First-principles data

In2O3 (No. 115) | r²SCAN (remark: without LO-TO splitting) | highest zone-center phonon: 623 cm⁻¹; vs observed: In2O3 (cubic bixbyite, Ia-3): highest zone-centre phonon 636.2 cm⁻¹ (single crystal, 10 K, Raman spectroscopy)
CGe (No. 194) | LDA (remark: without LO-TO splitting) | highest zone-center phonon: 892 cm⁻¹